With GGA-PBE, we obtain for w-boron nitride (space group P6₃mc) a hole conductivity effective mass (directional harmonic mean) of 0.693 mₑ. Calculations on GaTaO4 (space group I41/amd) with GGA-PBE yield a calculated electronic band gap of 3.64 eV. In experiments on GaTaO4 (P2/c), the band gap is 4.61 eV (powder, diffuse reflectance). With LDA (VWN), we obtain for an atomically thin sheet of Ga₂TeSe a calculated smallest valence-to-conduction band gap at the same k-point of 1.074 eV. Calculations on B₃NP₂ (space group Imm2) with GW (G0W0 from PBE) yield a calculated smallest valence-to-conduction band gap at the same k-point of 1.896 eV. With WC, we obtain for the Ag-Cu-Co-Sn compound AgCuCoSn (space group F4̄3m) a formation enthalpy of 0.23 eV per atom. Calculations on Si₇C (space group Amm2) (under biaxial strain of -3.6% in the (001) plane) with PET-OMat-S (machine-learned potential) yield a strain energy Es of 24.73 meV per atom and a mean in-plane normal stress in the tension-positive convention of -6.389 GPa. With PET-OMat-S (machine-learned potential), we obtain for WSiC₂ (space group P6₃mc) a wavenumber of the lowest-lying optical phonon at the Brillouin zone centre (negative if imaginary) of 57.33 cm⁻¹. Calculations on scandium copper aluminum oxide (ScCu₂AlO₄) (space group C2/m) (under biaxial strain of +1.5% in the (001) plane) with GGA-PBEsol yield a lattice parameter a of 11.58 Å, a b lattice parameter of 3.071 Å, a cell parameter along the c axis of 5.248 Å, a theoretical density of 4.755 g/cc, a mean nearest-neighbour distance of 1.888 Å and a shortest Al–neighbor distance in the first coordination shell of 1.904 Å. Calculations on MnGe₃S₂Se₂ (space group Imm2) (under biaxial strain of +1.5% in the (001) plane) with LDA yield a net spin moment of 0.62 Bohr magnetons per atom. Calculations on Mg₆S₃Te₂Se (space group P31m) with PET-OMAD-S (machine-learned potential) yield an elastic constant C44 of 10.40 GPa, a νH of 0.374, a polycrystalline longitudinal sound velocity of 4.467 km s⁻¹, a shear sound speed (polycrystalline) of 2.006 km s⁻¹ and a θD^el of 226.4 K. Calculations on Sn₃Si₅C₄Ge₄ (space group P3m1) with GGA-PBEsol yield a formation enthalpy of 0.50 eV per atom. With r2SCAN+rVV10, we obtain for Sb₂SSeI₂ (space group Pmn2₁) an average electron effective mass of 0.33 mₑ. Calculations on InGa3O6 (space group Cm) (+1% biaxial strain in the (010) plane) with GFN1-xTB (tight binding) yield a strain energy Es of 1.650 meV per atom and a mean in-plane normal stress in the tension-positive convention of 2.195 GPa. With HSE06@PBE, we obtain for an atomically thin sheet of arsenic trisulfide (As₂S₃) a calculated electronic band gap of 3.14 eV. Calculations on the Co-Pt-Ni compound Co₆PtNi (space group P6̄m2) with SevenNet-l3i5 (machine-learned potential) yield a B0 of 186 GPa. With r²SCAN, we obtain for cobalt monoboride (CoB) (space group Pnma) a lattice parameter a of 5.116 Å, a b lattice parameter of 3.044 Å, a cell parameter along the c axis of 3.886 Å, a theoretical density of 7.654 g/cc, a mean nearest-neighbour distance of 1.951 Å and a shortest B–neighbor distance in the first coordination shell of 1.837 Å. Experiment gives it a = 5.243, b = 3.037, c = 3.948 Å (diffraction, on the paper's own axes) and a density of 7.25 g/cm³ (single crystal, 291 K, specific gravity).